First-principles data

Q: What does r2SCAN+rVV10 give for AgI (space group P3121)?
A: The volume per atom is 30.6 A^3/atom.
Experimentally, AgI (P6mm) has a volume of 34.45 Å³/atom (diffraction).

Task: estimate the r2SCAN+rVV10 result for Pb2SiO3Cl2 (space group I4/m, tetragonal).
Answer: volume per atom 18.8 A^3/atom

Task: estimate the HSE06 result for Li3PO2F4 (space group Amm2, orthorhombic).
Answer: volume per atom 12.6 A^3/atom

Q: What does r2SCAN give for thallium fluoride (space group Fm-3m, cubic)?
A: The volume per atom is 21.6 A^3/atom.
Measurements on TlF (Pma2) find a volume of 21.63 Å³/atom (diffraction).

Q: What does PBEsol give for delafossite CuCoO2?
A: The volume per atom is 9.7 A^3/atom.
Measurements on CuCoO2 (R-3m) find a volume of 10.05 Å³/atom (diffraction).

Q: What does PBE give for KAgO2 (space group Cmcm, orthorhombic)?
A: The volume per atom is 20.1 A^3/atom.

Q: What does PBE give for BaPt2Cd4 (space group P42/mnm)?
A: The volume per atom is 23.4 A^3/atom.
Measurements on BaPt2Cd4 (P42/mnm) find a volume of 22.34 Å³/atom (293 K, diffraction).

Q: What does r2SCAN give for FePd (space group P4/nmm)?
A: The volume per atom is 13.7 A^3/atom.

Q: What does HSE06 give for iron oxyfluoride (space group Cm, monoclinic)?
A: The volume per atom is 11.1 A^3/atom.

Task: estimate the r2SCAN result for Mg2CdP2 (space group P-3m1, trigonal).
Answer: volume per atom 20.0 A^3/atom

Task: estimate the r2SCAN result for KCu4(PO4)3 (space group P-1, triclinic).
Answer: volume per atom 11.9 A^3/atom
Experimentally, it has a volume of 11.85 Å³/atom (diffraction).

Task: estimate the r2SCAN result for Rb2NpF8 (space group I4/mmm).
Answer: volume per atom 21.9 A^3/atom

Q: What does HSE06 give for CsLi(BF4)2 (space group R-3)?
A: The volume per atom is 14.9 A^3/atom.

Task: estimate the r2SCAN result for VSiAs (space group P4/nmm, tetragonal).
Answer: volume per atom 14.2 A^3/atom

Task: estimate the r2SCAN+rVV10 result for LiHg2Br5 (space group Cm).
Answer: volume per atom 30.0 A^3/atom

Q: What does r2SCAN give for Ti2GaAl (space group P4/mmm, tetragonal)?
A: The volume per atom is 15.7 A^3/atom.